According to GGA-PBE, Ag₂Te [P6₃/mmc] has an atomic volume of 75.7 Å3/atom. In experiments on Ag2Te (P21/c), the volume is 22.58 Å³/atom (295 K, diffraction). At the r²SCAN level, NiSr₂SbO₆ [I4/m] shows an atomic volume of 12.1 Å3/atom. At the r²SCAN+rVV10 level, PtHg₆Cl₄ [C2/m] shows an atomic volume of 27.3 Å3/atom. According to r²SCAN, ZnFe₃Hf₂ [P6₃/mmc] has an atomic volume of 14.7 Å3/atom. At the r²SCAN level, Ni₂CoB₂ [C2/m] shows an atomic volume of 8.4 Å3/atom. At the GGA-PBE level, inverse perovskite SnCa₃O shows an atomic volume of 22.7 Å3/atom. When it is measured, the volume is 22.59 Å³/atom (diffraction). At the r²SCAN level, Hg₂CsF₆ [P4/mmm] shows an atomic volume of 19.5 Å3/atom. According to r²SCAN+U, Mn₄SrO₅ [C2/c] has an atomic volume of 14.7 Å3/atom. At the r²SCAN+D4 level, SO₂ [Aea2] shows an atomic volume of 17.4 Å3/atom. Experiment gives it a volume of 18.45 Å³/atom (143 K, diffraction). At the rev-vdW-DF2 level, La2AsP2 [P4/nmm] shows an atomic volume of 24.8 Å3/atom. According to r²SCAN, ScIrInAl4 [P4/mmm] has an atomic volume of 17.9 Å3/atom. According to r²SCAN, Rh₂BaSbAs [I4mm] has an atomic volume of 23.2 Å3/atom. At the r²SCAN+D3 level, SiH₄ [I4̄3m] shows an atomic volume of 13.2 Å3/atom. At the r²SCAN level, RuCrSr₂O₅ [I4mm] shows an atomic volume of 13.1 Å3/atom. At the r²SCAN+U level, Mn₂Ge₃O₈ [C2/m] shows an atomic volume of 10.7 Å3/atom. According to HSE, TlNa₅Se₄ [I222] has an atomic volume of 28.9 Å3/atom.